Ba2SnS3F2 (Pnma): calculated and measured properties

Volume. Calculations give 24.04 Å³/atom with r²SCAN. Measurements give 23.65 Å³/atom (diffraction).